Computed values

PBEsol gives a neutral Se-on-Ga antisite in In2GaTe2Se [I4mm] (30-atom cell) a D(E) averaged from about 0.4 eV below to about 0.4 eV above EF of 0.410 states/eV per atom.

OFR2 predicts that Hf4SbAs2P [P-6m2] has a D(E) averaged from about 0.4 eV below to about 0.4 eV above EF of 0.305 states/eV per atom.

r2SCAN predicts that a neutral Ni vacancy (next to 8 Co, 2 Ni and 2 Ru) in RuCo4Ni3 [Pmmm] (32-atom cell) has a D(E) averaged from about 0.4 eV below to about 0.4 eV above EF of 0.869 states/eV per atom, a spin polarisation near the Fermi level of -54.23 %, a net spin magnetisation per cell of 45.08 μ_B and a max. atomic spin moment ms of 2.086 μ_B.

HISS gives Li substituting for Zn (site 1 of 3) in Ca2Zn4InGa3 [C222] (1 in 12) a D(E) averaged from about 0.4 eV below to about 0.4 eV above EF of 0.302 states/eV per atom.

r²SCAN+SOC predicts that CaNb11Au4 [Cc] (far pair) has a D(E) averaged from about 0.4 eV below to about 0.4 eV above EF of 0.953 states/eV per atom.

r²SCAN+D3(BJ)-ATM gives P_S (site 2 of 2) in GaY₄AsS₂ [No. 10] (1 in 8) a D(E) averaged from about 0.4 eV below to about 0.4 eV above EF of 0.314 states/eV per atom.

revTPSS predicts that a neutral H interstitial in YHfSb [P4/nmm] (24-atom cell) has a D(E) averaged from about 0.4 eV below to about 0.4 eV above EF of 0.722 states/eV per atom.

PBEsol predicts that neutral Ta_Al in Al₃Ta₄ [No. 191] (28-atom cell) has a D(E) averaged from about 0.4 eV below to about 0.4 eV above EF of 0.698 states/eV per atom.

HSE06 gives neutral W_Te (site 1 of 2) in W₂NbS₄Te₂ [No. 1] (36-atom cell) a D(E) averaged from about 0.4 eV below to about 0.4 eV above EF of 0.204 states/eV per atom.

HISS predicts that Cd₂Cu₉Ca [No. 127] has a D(E) averaged from about 0.4 eV below to about 0.4 eV above EF of 0.262 states/eV per atom.

PBEsol predicts that Bi_Sb in AlHf₄C₂Sb [No. 187] (1 in 4) has a D(E) averaged from about 0.4 eV below to about 0.4 eV above EF of 0.367 states/eV per atom.

PBEsol gives a neutral N interstitial in ZrNb2MoN4 [P3m1] (32-atom cell) a D(E) averaged from about 0.4 eV below to about 0.4 eV above EF of 0.327 states/eV per atom.

PBEsol predicts that a neutral B interstitial in MgB [R-3m] (52-atom cell) has a D(E) averaged from about 0.4 eV below to about 0.4 eV above EF of 0.232 states/eV per atom.

MGGAC gives Ga₂In₂Ca₄PN₃ [No. 107] (remark: doubtful) a D(E) averaged from about 0.4 eV below to about 0.4 eV above EF of 0.148 states/eV per atom.

As measured, MnO2 (P42/mnm) has an ordered moment of 2.34 μB (for Mn). PBEsol gives beta-manganese dioxide [No. 136] a D(E) averaged from about 0.4 eV below to about 0.4 eV above EF of 0.273 states/eV per atom and a max. atomic spin moment ms of 2.136 μ_B.

HSE06 predicts that a neutral Cu-on-Zn antisite in Ti3CuZn2 [P4/mmm] (24-atom cell) has a D(E) averaged from about 0.4 eV below to about 0.4 eV above EF of 0.801 states/eV per atom.